At the r2SCAN meta-GGA level, TiHf₃N₄ (Cmmm) (-2% biaxial strain in the (100) plane) shows a largest Hf–ligand distance in the first coordination shell of 2.235 angstrom and a strain along the (100) plane normal of 1.411 %.
At the DFT (PBEsol) level, Zn₃MgO₄ (P3m1) (-1% biaxial strain in the (10-10) plane) shows a volume per atom of 11.8 A^3/atom.
According to HSE06 hybrid DFT, Zn₂C (Fm3̄m) has a computed minimum direct energy gap of 0.843 eV.
At the WC level, GaAl₃S₆ (R3) (+0.75% uniaxial strain along [0001]) shows an energy difference ΔE with respect to the unstrained lattice of 0.449 meV per atom and a longitudinal stress in uniaxial tension (+) or compression (−) of 1.082 GPa.
According to DFT (PBE), PbSi5Ge6 (P3m1) has a mass density of 4.601 g/cm^3, a ⟨d_NN⟩ of 2.448 angstrom, a cell parameter a of 4.029 angstrom, a unit-cell parameter c of 20.11 angstrom and an average nearest-neighbor distance at the 4-coordinate Pb site of 2.696 angstrom.
At the DFT (PBEsol) level, FeMnGe₄ (I422) (+2% biaxial strain in the (100) plane) shows an average DOS within approximately ±0.2 eV of the Fermi level of 0.572 states/eV per atom, a near-E_F spin polarization of -26.82 %, a largest local magnetic moment (spin contribution) of 1.448 Bohr magnetons, an energy difference ΔE with respect to the unstrained lattice of 11.13 meV per atom and an avg. in-plane stress (+ = tension) of 6.199 GPa.
According to DFT (PBEsol), MoWB₄ (P6̄m2) has an average DOS within approximately ±0.4 eV of the Fermi level of 0.264 states/eV per atom.
At the DFT (PBE) level, Cs2PtCl4 (P4/mmm) shows a formation energy of -1.44 eV per atom.
According to DFT (PBE), MgAgAs-type SnAuSc has a Hill shear modulus of 43.84 GPa, a Hill-averaged Young's modulus of 113.2 GPa, a second-order elastic constant C11 of 132.8 GPa, a second-order elastic constant C12 of 68.69 GPa and a second-order elastic constant C44 of 54.09 GPa.
According to DFT (PBE), cerium monosilicide (Pnma) (-3% uniaxial strain along [010]) has a cell parameter a of 8.300 angstrom, a cell parameter along the b axis of 3.772 angstrom, a unit-cell parameter c of 5.858 angstrom, a mass density of 6.092 g/cm^3, a ⟨d_NN⟩ of 2.730 angstrom and a d_min(Ce–first shell) of 3.019 angstrom. Experimentally, CeSi (Pnma) has a = 8.301, b = 3.966, c = 5.965 Å (295 K, neutron powder diffraction, on the paper's own axes). Experimentally, unstrained CeSi (Pnma) has a density of 5.67 g/cm³ (X-ray density).
At the PBE+U level, GdKGeS₄ (P2₁) shows a largest local magnetic moment (spin contribution) of 6.870 Bohr magnetons.
At the DFT (PBE) level, Ti₂BiLiO₆ (Pmm2) shows a formation energy of -2.48 eV per atom.
At the PET-MAD-S 1.6 (machine-learned potential) level, AlInNSb (Cm) (remark: doubtful: it relaxed to a cell whose proportions differ from the given one's by over 8%; without LO-TO splitting) shows a maximum zone-center phonon frequency (no LO-TO splitting) of 693 cm^-1.
According to GW (G0W0@PBE), hafnium titanate (I4̄m2) has a computed minimum direct energy gap of 4.350 eV.
At the DFT (PBE) level, digallium trisulfide (R3̄c) (on the lattice of Al2S3) shows a ⟨d_NN⟩ of 2.360 angstrom and an average nearest-neighbor distance at the 6-coordinate Ga site of 2.437 angstrom.
According to DFT (PBEsol), TaNbO4 (Cmmm) (remark: without LO-TO splitting) has a maximum zone-center phonon frequency (no LO-TO splitting) of 678 cm^-1.
According to HSE06@PBE, GeSi₂O₆ (C2) (+2% uniaxial strain along [001]) has a computed minimum direct energy gap of 6.628 eV.
According to CHGNet 0.3.0 (machine-learned potential), diamond cubic Si (Fd-3m) has a Hill shear modulus of 42.40 GPa, a Hill-averaged Young's modulus of 106.2 GPa, a second-order elastic constant C11 of 120.0 GPa, a second-order elastic constant C12 of 47.16 GPa, a second-order elastic constant C44 of 46.94 GPa and a ν_VRH of 0.252. Measurements on it find a shear modulus of 66.2 GPa, a Young's modulus of 160 GPa (298 K), a C11 of 167.5 GPa (diamond), a C12 of 64 GPa (cubic, single crystal, 298 K), a C44 of 79.6 GPa (diamond, single crystal, pure) and a Poisson's ratio of 0.22 (polycrystal, polysilicon).
At the r2SCAN meta-GGA level, a nanosheet of WSeTe (+2.25% uniaxial strain along a shortest lattice vector) shows a computed E_g of 1.31 eV.
At the DFT (PBEsol) level, a nanosheet of stannous iodide (on the lattice of GeI2) shows a CBM depth below vacuum of 3.22 eV.
At the mBJ level, spinel nickel orthogermanate (+1.5% biaxial strain in the (001) plane) shows a hole eff. mass (directional harmonic avg.) of 1.792 mₑ and a largest local magnetic moment (spin contribution) of 1.783 Bohr magnetons. Experiment gives unstrained Ni2GeO4 (cubic, Fd-3m) an ordered moment of 2.2 μB (for Ni, 4.2 K).
At the PBE+D3 level, cubic disilver oxide (Pn3̄m) (remark: doubtful: the cell is unstable against strain in DFT) shows a second-order elastic constant C11 of 68.18 GPa, a second-order elastic constant C12 of 69.51 GPa and a second-order elastic constant C44 of 11.81 GPa.
According to GFN1-xTB (tight binding), Mo₄WS₁₀ (Cm) (+3% biaxial strain in the (100) plane, other dimensions held) has a computed minimum direct energy gap of 1.238 eV. Experimentally, Mo0.8W0.2S2 (alloy, P63/mmc) has an optical gap of 1.82 eV (monolayer, PL emission energy, photoluminescence).
At the DFT (PBEsol) level, Sn₂GeSiO₈ (C2) (-0.5% biaxial strain in the (001) plane) shows a computed E_g of 2.62 eV.